First-principles data

AM05 predicts that the hafnium zirconium tantalum nitride HfZrTa2N4 (Pmm2, #25) has a density of states within about 0.2 eV of the Fermi energy of 0.299 states/eV per atom. HSE gives wolframite-type MgWO4 (P2/c) (-1% biaxial strain in the (001) plane) a maximum distance from O to its first-shell neighbors of 2.119 angstrom and a strain perpendicular to the (001) plane of 0.676 %. GGA-PBEsol gives the scandium gold oxide ScAuO2 (P63/mmc, #194) (-1% (0001) biaxial strain) an atomic volume of 13 Å³ per atom. GGA-PBEsol gives the radium titanium oxide RaTiO3 (Pm-3m, #221) (in the unit cell of RaHfO3) a calculated direct band gap of 1.581 eV. As measured, Na2Se (Fm-3m) has a volume of 26.31 Å³/atom (diffraction). AM05 gives antifluorite Na2Se (Fm-3m) an atomic volume of 27 Å³ per atom. r2SCAN+SOC predicts that ordered Mo0.75W0.25O3 (P1, #1) (+1.5% (001) biaxial strain) has an atomic volume of 13 Å³ per atom. r²SCAN predicts that RbIrSe2 (R-3m) has an atomic volume of 24 Å³ per atom. vdW-DF-cx predicts that MgYLa2O (P4/mmm) has a density of states within about 0.2 eV of the Fermi energy of 0.846 states/eV per atom. vdW-DF-cx gives ordered Rb2S0.5Se0.5 (P4/mmm, #123) a softest optical mode frequency at q = 0 (negative if unstable) of 47.63 cm^-1. HSE gives Ca2AuN (R-3m) a heat of formation of -0.7 eV per atom. SOGGA predicts that the W-Rh compound WRh3 (P63/mmc, #194) has a density of states within about 0.2 eV of the Fermi energy of 0.722 states/eV per atom. GGA-PBEsol gives ordered Si0.125Ge0.875 (R3, #146) a heat of formation of 0.1 eV per atom. GGA-PBEsol predicts that the sodium cadmium zirconium oxide Na2CdZrO4 (I-4, #82) has an effective mass of electrons of 0.55 m₀. r²SCAN gives the Sr-Ca-Cd compound SrCaCd (P4/nmm, #129) (remark: without LO-TO splitting) a maximum zone-center phonon frequency (no LO-TO splitting) of 203 cm^-1. PET-MAD-S 1.6 (machine-learned potential) predicts that Pb3Si4Ge7 (R3m, #160) (remark: without LO-TO splitting) has a maximum zone-center phonon frequency (no LO-TO splitting) of 387 cm^-1. vdW-DF-cx predicts that SrIr2Zn (R-3m) (remark: doubtful: it includes the strain energy of another functional's geometry) has a heat of formation of -0.2 eV per atom.